{"compound": "SrCdSnH2", "space_group": "P3m1, #156", "method": "RPBE", "remark": "doubtful", "shear modulus (Hill average) [GPa]": 19.86, "Young's modulus (Hill average) [GPa]": 49.09, "elastic constant C11 [GPa]": 72.01, "elastic constant C12 [GPa]": 31.86, "elastic constant C13 [GPa]": 14.76, "elastic constant C33 [GPa]": 36.00}
{"compound": "Li2BrCl", "space_group": "P4/mmm, #123", "method": "PBE", "shear modulus (Hill average) [GPa]": 18.09, "Young's modulus (Hill average) [GPa]": 45.05, "energy of mixing from LiCl and LiBr in the Fm-3m structure [meV/atom]": 14.63, "Poisson's ratio (Hill average)": 0.245, "longitudinal speed of sound in a polycrystal [km/s]": 4.359, "transverse speed of sound in a polycrystal [km/s]": 2.534}
{"compound": "zinc monoxide", "space_group": "F-43m, #216", "method": "SevenNet-l3i5 (machine-learned potential)", "shear modulus (Hill average) [GPa]": 39.08, "Young's modulus (Hill average) [GPa]": 107.0, "elastic constant C11 [GPa]": 161.0, "elastic constant C12 [GPa]": 123.3, "elastic constant C44 [GPa]": 63.38, "Poisson's ratio (Hill average)": 0.369, "lab value": "ZnO (P63mc): shear modulus = 44.2 GPa, Young's modulus = 123.5 GPa (bulk reference value, conventional grain size), Poisson's ratio = 0.351 (ceramic, 298 K, 0.5% porosity)"}
{"compound": "MgGeTiSnO6", "space_group": "R3, #146", "method": "MACE-MPA-0 (machine-learned potential)", "shear modulus (Hill average) [GPa]": 50.51, "Young's modulus (Hill average) [GPa]": 131.9, "elastic constant C11 [GPa]": 221.5, "elastic constant C12 [GPa]": 103.7, "elastic constant C13 [GPa]": 59.79, "elastic constant C33 [GPa]": 158.1}
{"compound": "TiVGe2Si2", "space_group": "F222, #22", "method": "PET-MAD-S 1.6 (machine-learned potential)", "shear modulus (Hill average) [GPa]": 109.5, "Young's modulus (Hill average) [GPa]": 259.8, "Poisson's ratio (Hill average)": 0.186, "longitudinal speed of sound in a polycrystal [km/s]": 6.939, "transverse speed of sound in a polycrystal [km/s]": 4.310, "elastic Debye temperature [K]": 585.6}
{"compound": "chalcopyrite magnesium silicon arsenide", "method": "SevenNet-0 (machine-learned potential)", "shear modulus (Hill average) [GPa]": 19.72, "Young's modulus (Hill average) [GPa]": 53.18, "elastic constant C11 [GPa]": 80.80, "elastic constant C12 [GPa]": 51.93, "elastic constant C13 [GPa]": 47.23, "elastic constant C33 [GPa]": 73.70}
{"compound": "FeCoPdNi", "space_group": "Pm", "method": "EAM (force field)", "remark": "doubtful: it relaxed to a cell whose proportions differ from the given one's by over 8%", "shear modulus (Hill average) [GPa]": 43.85, "Young's modulus (Hill average) [GPa]": 120.8, "highest zone-centre vibration of the computed cell [cm⁻¹]": 310.5, "Poisson's ratio (Hill average)": 0.378, "longitudinal speed of sound in a polycrystal [km/s]": 4.836, "transverse speed of sound in a polycrystal [km/s]": 2.144}
{"compound": "GeSiO4", "space_group": "Cmmm", "method": "PBEsol", "shear modulus (Hill average) [GPa]": 167.6, "Young's modulus (Hill average) [GPa]": 414.7, "Poisson's ratio (Hill average)": 0.237, "longitudinal speed of sound in a polycrystal [km/s]": 9.592, "transverse speed of sound in a polycrystal [km/s]": 5.631, "elastic Debye temperature [K]": 906.2}
{"compound": "Ta3VO8", "space_group": "C222", "method": "SevenNet-0 (machine-learned potential)", "remark": "doubtful: it relaxed to a cell whose proportions differ from the given one's by over 8%", "shear modulus (Hill average) [GPa]": 27.61, "Young's modulus (Hill average) [GPa]": 77.45, "highest zone-centre vibration of the computed cell [cm⁻¹]": 650.2, "Poisson's ratio (Hill average)": 0.403, "longitudinal speed of sound in a polycrystal [km/s]": 4.734, "transverse speed of sound in a polycrystal [km/s]": 1.911}
{"compound": "Pd8GeSi7", "space_group": "Pm, #6", "method": "PET-MAD-S 1.6 (machine-learned potential)", "shear modulus (Hill average) [GPa]": 62.23, "Young's modulus (Hill average) [GPa]": 163.1, "highest zone-centre vibration of the computed cell [cm⁻¹]": 363.7}
{"compound": "In3Ga2AlP6", "space_group": "Pm, #6", "method": "PET-OMat-S (machine-learned potential)", "shear modulus (Hill average) [GPa]": 37.16, "Young's modulus (Hill average) [GPa]": 94.41, "highest zone-centre vibration of the computed cell [cm⁻¹]": 399.7, "energy of mixing from Ga5AlP6 and In5AlP6 in the Pm structure [meV/atom]": 12.86, "Poisson's ratio (Hill average)": 0.270, "Vickers hardness (empirical estimate) [GPa]": 5.611}
{"compound": "SnGeSi6O16", "space_group": "C2/m", "method": "rigid-ion Morse (force field)", "shear modulus (Hill average) [GPa]": 137.7, "Young's modulus (Hill average) [GPa]": 357.2, "highest zone-centre vibration of the computed cell [cm⁻¹]": 1005, "energy of mixing from SnSi3O8 and GeSi3O8 in the C2/m structure [meV/atom]": 9.211, "Poisson's ratio (Hill average)": 0.297, "longitudinal speed of sound in a polycrystal [km/s]": 9.970}
{"compound": "Ni2GaSb", "space_group": "Pmn2_1, #31", "method": "PET-OMat-S (machine-learned potential)", "shear modulus (Hill average) [GPa]": 34.13, "Young's modulus (Hill average) [GPa]": 91.77, "Poisson's ratio (Hill average)": 0.344, "longitudinal speed of sound in a polycrystal [km/s]": 4.157, "transverse speed of sound in a polycrystal [km/s]": 2.026, "elastic Debye temperature [K]": 272.2}
{"compound": "LaMnRuSi2", "space_group": "I-4m2, #119", "method": "PET-OMat-S (machine-learned potential)", "shear modulus (Hill average) [GPa]": 69.12, "Young's modulus (Hill average) [GPa]": 172.7, "elastic constant C11 [GPa]": 205.4, "elastic constant C12 [GPa]": 81.03, "elastic constant C13 [GPa]": 80.86, "elastic constant C33 [GPa]": 148.7}
{"compound": "rock-salt ZnTe", "space_group": "Fm-3m", "method": "PET-MAD-S 1.6 (machine-learned potential)", "shear modulus (Hill average) [GPa]": 31.73, "Young's modulus (Hill average) [GPa]": 79.95, "elastic constant C11 [GPa]": 103.3, "elastic constant C12 [GPa]": 31.53, "elastic constant C44 [GPa]": 29.22, "Poisson's ratio (Hill average)": 0.260, "lab value": "ZnTe (F-43m): shear modulus = 23.5 GPa, Young's modulus = 61.1 GPa, Poisson's ratio = 0.3 (isotropic average of measured elastic constants)"}
{"compound": "CdZrN2", "space_group": "R-3m, #166", "method": "PBEsol", "shear modulus (Hill average) [GPa]": 64.64, "Young's modulus (Hill average) [GPa]": 174.2, "elastic constant C11 [GPa]": 391.7, "elastic constant C12 [GPa]": 119.8, "elastic constant C13 [GPa]": 107.2}
{"compound": "Hg2ZnS3", "space_group": "Imm2, #44", "method": "PET-MAD-S 1.6 (machine-learned potential)", "shear modulus (Hill average) [GPa]": 18.65, "Young's modulus (Hill average) [GPa]": 50.71, "highest zone-centre vibration of the computed cell [cm⁻¹]": 307.3, "Poisson's ratio (Hill average)": 0.360, "longitudinal speed of sound in a polycrystal [km/s]": 3.600, "transverse speed of sound in a polycrystal [km/s]": 1.685}
{"compound": "Si3C2Ge", "space_group": "Imm2", "method": "PET-OMAD-S (machine-learned potential)", "shear modulus (Hill average) [GPa]": 106.7, "Young's modulus (Hill average) [GPa]": 259.4}
{"compound": "PdAu7", "space_group": "Fm-3m, #225", "method": "SevenNet-l3i5 (machine-learned potential)", "shear modulus (Hill average) [GPa]": 19.53, "Young's modulus (Hill average) [GPa]": 56.16, "elastic constant C11 [GPa]": 169.7, "elastic constant C12 [GPa]": 141.2, "elastic constant C44 [GPa]": 24.15, "highest zone-centre vibration of the computed cell [cm⁻¹]": 138.1}
{"compound": "B1 sodium bromide", "method": "TPSS", "shear modulus (Hill average) [GPa]": 11.25, "Young's modulus (Hill average) [GPa]": 27.95, "elastic constant C11 [GPa]": 37.74, "elastic constant C12 [GPa]": 8.21, "elastic constant C44 [GPa]": 9.37, "Poisson's ratio (Hill average)": 0.242, "lab value": "shear modulus = 11.57 GPa (rock salt, 295 K, Hill average of single-crystal elastic constants, ultrasonic pulse), Young's modulus = 29.26 GPa (NaCl structure, polycrystal, 298 K, Voigt-Reuss-Hill average of single-crystal constants, from single-crystal elastic constants), C11 = 40.12 GPa (NaCl structure, single crystal, 298 K, adiabatic, ultrasonic), C12 = 9.86 GPa (NaCl structure, single crystal, 4.2 K, adiabatic), C44 = 9.9 GPa (NaCl structure, single crystal, 298 K, adiabatic, ultrasonic), Poisson's ratio = 0.26 (cubic, polycrystal, 293 K)"}
{"compound": "Fe2Pd3Pt3", "space_group": "Fmm2, #42", "method": "EAM (force field)", "shear modulus (Hill average) [GPa]": 65.22, "Young's modulus (Hill average) [GPa]": 179.6, "highest zone-centre vibration of the computed cell [cm⁻¹]": 229.6, "energy of mixing from FePd3 and FePt3 in the Pmmm structure [meV/atom]": 17.59}
{"compound": "Sc3InGa2N6", "space_group": "P2/m", "method": "PET-MAD-S 1.6 (machine-learned potential)", "shear modulus (Hill average) [GPa]": 124.8, "Young's modulus (Hill average) [GPa]": 312.8, "highest zone-centre vibration of the computed cell [cm⁻¹]": 695.4, "energy of mixing from ScInN2 and ScGaN2 in the P2/m structure [meV/atom]": 29.92, "Poisson's ratio (Hill average)": 0.253, "longitudinal speed of sound in a polycrystal [km/s]": 7.937}
{"compound": "Nb6AlAu", "space_group": "Pm-3, #200", "method": "PET-MAD-S 1.6 (machine-learned potential)", "shear modulus (Hill average) [GPa]": 48.94, "Young's modulus (Hill average) [GPa]": 132.0, "highest zone-centre vibration of the computed cell [cm⁻¹]": 275.4}
{"compound": "Pb3S2Se", "space_group": "I4/mmm, #139", "method": "PET-OMAD-S (machine-learned potential)", "shear modulus (Hill average) [GPa]": 23.86, "Young's modulus (Hill average) [GPa]": 61.99, "elastic constant C11 [GPa]": 83.23, "elastic constant C12 [GPa]": 59.95, "elastic constant C13 [GPa]": 11.03, "elastic constant C33 [GPa]": 131.7}
{"compound": "MgZnAl4O8", "space_group": "F-43m, #216", "method": "MACE-MPA-0 (machine-learned potential)", "shear modulus (Hill average) [GPa]": 98.85, "Young's modulus (Hill average) [GPa]": 253.1, "highest zone-centre vibration of the computed cell [cm⁻¹]": 726.6, "energy of mixing from ZnAl2O4 and MgAl2O4 in the Fd-3m structure [meV/atom]": -3.491, "Poisson's ratio (Hill average)": 0.280, "longitudinal speed of sound in a polycrystal [km/s]": 9.033}
{"compound": "BiSb3S3Te3", "space_group": "Cm, #8", "method": "SevenNet-0+D3(BJ) (machine-learned potential)", "shear modulus (Hill average) [GPa]": 9.97, "Young's modulus (Hill average) [GPa]": 27.56, "Poisson's ratio (Hill average)": 0.382}
{"compound": "Pb4SSeTe2", "space_group": "R3m, #160", "method": "PBE", "shear modulus (Hill average) [GPa]": 26.57, "Young's modulus (Hill average) [GPa]": 66.40, "elastic constant C11 [GPa]": 78.20, "elastic constant C12 [GPa]": 22.83}
{"compound": "chalcopyrite Ga2PAs", "method": "SevenNet-l3i5 (machine-learned potential)", "shear modulus (Hill average) [GPa]": 34.65, "Young's modulus (Hill average) [GPa]": 88.64, "elastic constant C11 [GPa]": 99.18, "elastic constant C12 [GPa]": 50.42, "elastic constant C13 [GPa]": 51.10, "elastic constant C33 [GPa]": 98.47}
{"compound": "Cd2Sn2As3P", "space_group": "C2, #5", "method": "PET-OMat-S (machine-learned potential)", "shear modulus (Hill average) [GPa]": 23.39, "Young's modulus (Hill average) [GPa]": 60.33, "highest zone-centre vibration of the computed cell [cm⁻¹]": 301.2, "energy of mixing from CdSnAs2 and CdSnP2 in the I-42d structure [meV/atom]": 2.244, "Poisson's ratio (Hill average)": 0.289, "longitudinal speed of sound in a polycrystal [km/s]": 3.899}
{"compound": "3C-metallic silver", "method": "PET-MAD-S 1.6 (machine-learned potential)", "shear modulus (Hill average) [GPa]": 30.06, "Young's modulus (Hill average) [GPa]": 80.57, "elastic constant C11 [GPa]": 107.1, "elastic constant C12 [GPa]": 72.35, "elastic constant C44 [GPa]": 43.40, "Poisson's ratio (Hill average)": 0.340, "lab value": "shear modulus = 30.3 GPa (293 K, isotropic aggregate), Young's modulus = 83 GPa (polycrystal, annealed, commercial purity), C11 = 124 GPa (single crystal, 300 K), C12 = 89.7 GPa (fcc, single crystal, 298 K), C44 = 46.1 GPa, Poisson's ratio = 0.37 (fcc)"}
{"compound": "Al2Ga2SbAs3", "space_group": "Cmm2", "method": "GFN1-xTB (tight binding)", "shear modulus (Hill average) [GPa]": 21.92, "Young's modulus (Hill average) [GPa]": 58.65, "highest zone-centre vibration of the computed cell [cm⁻¹]": 333.9, "energy of mixing from Al4SbAs3 and Ga4SbAs3 in the P-43m structure [meV/atom]": -29.34, "Poisson's ratio (Hill average)": 0.338, "Vickers hardness (empirical estimate) [GPa]": 3.310}
{"compound": "Na2TaNbO6", "space_group": "R3, #146", "method": "SevenNet-0 (machine-learned potential)", "shear modulus (Hill average) [GPa]": 51.35, "Young's modulus (Hill average) [GPa]": 133.5, "elastic constant C11 [GPa]": 199.1, "elastic constant C12 [GPa]": 70.41, "elastic constant C13 [GPa]": 69.19, "elastic constant C33 [GPa]": 184.5}